First-principles data

alpha-sodium iridate by GGA-PBE → DOS within ~0.4 eV of E_F 0.453 states/eV per atom, spin polarization ratio near the Fermi energy -45.39 %, largest on-site spin moment 0.625 Bohr magnetons; vs measured: ordered moment 0.22 μB (for Ir, at a low temperature, by neutron diffraction, on a single crystal)
LiC6 in Cmmm, B-for-C substitution, 1 in 24 by GGA-PBE → DOS within ~0.4 eV of E_F 0.146 states/eV per atom
Hf2CH in R-3m, B-for-C substitution, 1 in 7 by GGA-PBE → DOS within ~0.4 eV of E_F 0.454 states/eV per atom
ordered HfSnSe2Te1.5S0.5, ultrathin sheet by GGA-PBE → DOS within ~0.4 eV of E_F 0.266 states/eV per atom
Cu4TiP2As2 in P4/mmm, neutral antisite As on the Ti sublattice, 36-atom cell by GGA-PBE → DOS within ~0.4 eV of E_F 0.538 states/eV per atom
Mg6CrZnO8 in P4/mmm, N-for-O substitution (next to 4 Mg and 2 Zn), 1 in 16 by GGA-PBEsol → DOS within ~0.4 eV of E_F 0.041 states/eV per atom, spin polarization ratio near the Fermi energy 95.34 %, cell spin magnetic moment 7 Bohr magnetons, largest on-site spin moment 2.711 Bohr magnetons
Co2NiSi6 in C2/m, Sn-for-Si substitution (next to 4 Co), 1 in 24 by optB88-vdW → DOS within ~0.4 eV of E_F 0.246 states/eV per atom
Cu3Sn in P6_3/mmc, Zn-for-Sn substitution, 1 in 6 by r2SCAN meta-GGA → DOS within ~0.4 eV of E_F 0.273 states/eV per atom
Sr3CaSi8 in C222 by PBE+D3(BJ) (remark: doubtful) → DOS within ~0.4 eV of E_F 0.291 states/eV per atom
alpha-elemental tin in Fd-3m, neutral vacancy, 32-atom cell by GGA-PBE → DOS within ~0.4 eV of E_F 0.322 states/eV per atom
ordered Hf0.25Zr0.75N in Pm-3m by rev-vdW-DF2 → DOS within ~0.4 eV of E_F 0.312 states/eV per atom
Li4Au2GaPb in R3m, Sn substituting for Pb, 1 in 4 by r2SCAN meta-GGA → DOS within ~0.4 eV of E_F 0.272 states/eV per atom
HfTi2NiSi4 in Pm by r2SCAN meta-GGA → DOS within ~0.4 eV of E_F 0.534 states/eV per atom, formation energy referenced to the Pm phases of Ti3NiSi4 and Hf3NiSi4 23.52 meV/atom
ordered Hf0.75Zr0.25N in Pm-3m by GGA-PBEsol → DOS within ~0.4 eV of E_F 0.302 states/eV per atom, G_VRH 170.8 GPa, Young's modulus E in the Hill approximation 427.6 GPa, highest phonon frequency at q = 0 for the cell used in the calculation 537.8 cm⁻¹, formation energy referenced to the Fm-3m phases of ZrN and HfN 2.141 meV/atom, VRH Poisson's ratio 0.252
WSiC2 in R3m, B substituting for Si, 1 in 7 by r²SCAN+SOC → DOS within ~0.4 eV of E_F 0.309 states/eV per atom
TiMoSSe3 in P3m1, neutral vacant S site, 24-atom cell by GFN1-xTB (tight binding) (remark: doubtful: it relaxed to a cell whose proportions differ from the given one's by over 8%) → DOS within ~0.4 eV of E_F 0.592 states/eV per atom